First-principles data

Formula; Space group; Case; experiment; Method; Result
TaWCo6; P4/mmm, tetragonal; (001)-plane biaxial strain: +1.6%; -; rSCAN; electronic density of states near the Fermi level (within about 0.2 eV) 0.866 states/eV per atom
ScMn6Ge6; P6/mmm, hexagonal; -; ordered moment 1.94 μB (for Mn, 300 K, neutron powder diffraction); GGA-PBEsol; "electronic density of states near the Fermi level (within about 0.4 eV) 0.561 states/eV per atom; degree of spin polarisation around EF 8.58 %; maximum spin magnetic moment on a single atom 2.043 Bohr magnetons"
Ru3Pt; Imm2, orthorhombic; (001)-plane biaxial strain: +2.25%; -; PET-OMAD-S (machine-learned potential); "strain energy per atom 24.74 meV per atom; avg. in-plane stress (+ = tension) 12.34 GPa"
Li2TaAsO6; R3, rhombohedral; -; -; PW91; electron effective mass m* 0.72 m_e